[r²SCAN] ThNF (thorium nitride fluoride) (P4/nmm): E_form = -3.01 eV per atom
[r²SCAN] LaLiCs2Sb2 (P-4m2): E_form = -0.92 eV per atom
[HSE] rock-salt sodium fluoride (Fm-3m): E_form = -2.82 eV per atom; vs experimental value: formation enthalpy = -136 kcal/mol (NaCl type, 298 K)
[HSE06+D3] BeGeF4 (C2221): E_form = -2.68 eV per atom
[GGA-PBE] Zn6Cu9Mn2Ce2 (R-3m): E_form = -0.12 eV per atom
[r²SCAN] CoCrB8 (P21212): E_form = -0.13 eV per atom
[r²SCAN+rVV10] BiYTe3 (P21/m): E_form = -0.95 eV per atom
[r²SCAN+rVV10] CaCd2As2 (P-3m1): E_form = -0.74 eV per atom
[r²SCAN] AgTaKr2Cl6 (Fm-3m): E_form = -1.03 eV per atom
[GGA-PBE] HfNiGa (P-62m): E_form = -0.63 eV per atom
[GGA-PBE] Pd2DySi (Pnma): E_form = -0.98 eV per atom
[r²SCAN] PbGd2TiO6 (Cmc21): E_form = -3.09 eV per atom
[GGA-PBE] Fe2RhSn (F-43m): E_form = -0.09 eV per atom
[r²SCAN] C15 Cr2Nb: E_form = 0.15 eV per atom; vs experimental value: formation enthalpy = -20.9 kJ/mol (cubic, 298 K)
[r²SCAN+U] MnF3 (manganese trifluoride) (I4/m): E_form = -2.77 eV per atom; vs experimental value: MnF3 (C2/c): formation enthalpy = -1071 kJ/mol (298.15 K)
[r²SCAN+rVV10] Sn3Br2Cl4 (Amm2): E_form = -1.07 eV per atom
[r²SCAN] Be2KF5 (P31m): E_form = -3.41 eV per atom
[optB86b-vdW] AuOCl (gold(III) oxide chloride) (Pmmn): E_form = -0.07 eV per atom
[r²SCAN] AuLaSi (Pmmm): E_form = -0.92 eV per atom
[HSE] ordered Mg0.75Cd0.25S (Pmn21): E_form = -1.38 eV per atom
[rev-vdW-DF2] Sr2SbI3 (C2/m): E_form = -1.36 eV per atom
[r²SCAN] GaMn2VTi (I4mm): E_form = -0.29 eV per atom
[r²SCAN] PtRb2H2 (I4/mmm): E_form = -0.36 eV per atom
[r²SCANh] ordered In0.2Al0.8P (I-4): E_form = -0.69 eV per atom
[GGA-PBE] OsCaCs2O6 (Fm-3m): E_form = -1.68 eV per atom
[GGA-PBE] Li4Cr2O9 (P1), NSP calculation: E_form = -1.80 eV per atom
[r²SCAN] Lu3TbC2F2 (R3m): E_form = -1.82 eV per atom
[GGA-PBE] In3Ni2 (P-3m1): E_form = -0.16 eV per atom; vs experimental value: formation enthalpy = -103.6 kJ/mol (298.15 K, experimental value quoted from Schmid)
[r²SCAN] Ni9H (P-3m1): E_form = 0.01 eV per atom
[PBE+U] Co2Na5F12 (P1): E_form = -2.57 eV per atom
[r²SCAN] GaPt2Li (I4/mmm): E_form = -0.79 eV per atom
[HSE06+D3] NaCu3Te2 (R-3m): E_form = -0.36 eV per atom